Simulation summary

compound; space group; case; observed; theory; remark; result
disilver selenide; No. 139; +0.5% biaxial strain in the (001) plane; unstrained Ag2Se (P212121): volume = 19.80 Å³/atom (diffraction); PBE; -; cell volume per atom 22.3 Å3/atom
AlLuO3; No. 156; -; AlLuO3 (perovskite, Pnma): density = 8.3 g/cm³ (single crystal, Ce-activated); PBE; -; "ρ 6.809 g/cm^3; avg. NN distance rNN 1.931 Å; lattice parameter a 3.255 Å; unit cell dimension c 6.644 Å; average Al-site bond length (7 nearest neighbors) 2.451 Å"
CdBrI; -; 2D sheet, -0.8% biaxial strain in its plane; -; r²SCAN; -; "energy difference ΔE with respect to the unstrained lattice 0.856 meV atom⁻¹; average in-plane stress (tensile positive) -0.327 N/m"
WMoS2Se2; No. 187; -; -; PBE+D3(BJ); doubtful; static dielectric constant 13.5
YScGaN3; P3m1; -; -; r²SCAN; -; calculated bandgap 1.20 eV
boron monophosphide; No. 216; on the lattice of BAs; unstrained BP (zinc blende, F-43m): band gap = 2.0 eV; SCAN; -; calculated bandgap 1.73 eV
Rb3K3Ag2O2; No. 115; -; -; PBE; -; formation energy -0.57 eV atom⁻¹
L12 PdCu3; -; on the lattice of AuCu3; -; PBEsol; -; "density of electronic states g(E) within roughly 0.2 eV on either side of the Fermi level 0.366 states/eV per atom; VRH shear modulus G 47.37 GPa; aggregate Young's modulus Y (VRH) 127.3 GPa; elastic stiffness c11 170.9 GPa; elastic stiffness c12 118.5 GPa; elastic stiffness c44 70.37 GPa"
YLuO3; R32; +2% biaxial strain in the (11-20) plane, other dimensions held; -; PBE; doubtful; harmonic average of the effective mass of holes over crystal directions 2.944 m₀
Ta2PbSiGe4; No. 111; +2% biaxial strain in the (001) plane; -; PET-MAD-S 1.6 (machine-learned potential); -; "energy difference ΔE with respect to the unstrained lattice 2.437 meV atom⁻¹; average in-plane stress (σxx + σyy)/2 (tensile > 0) 0.639 GPa"
Co2NiAl; No. 139; -; -; PBEsol; -; "density of electronic states g(E) within roughly 0.2 eV on either side of the Fermi level 1.163 states/eV per atom; average Fermi velocity 2.291 10⁵ m/s; degree of spin polarisation around EF -64.28 %; maximum spin magnetic moment on a single atom 1.186 μ_B"
Cs2TlBiBr6; No. 225; -1.6% biaxial strain in the (001) plane; -; PET-OMAD-S+D3(BJ) (machine-learned potential); -; cell volume per atom 37.8 Å3/atom
W2Se3S; -; 2D sheet; -; Stillinger-Weber (force field); without LO-TO splitting; ω_max(Γ) 456 1/cm
ScAu2; No. 227; -; -; r²SCAN; -; calculated bandgap 0.00 eV
HfFeSe; No. 216; -1.2% uniaxial strain along [111]; -; PBE; -; cell volume per atom 16.3 Å3/atom
Ta3VO10; Pm; -; -; r²SCAN+D3(BJ); doubtful; electron band mass 2.92 m₀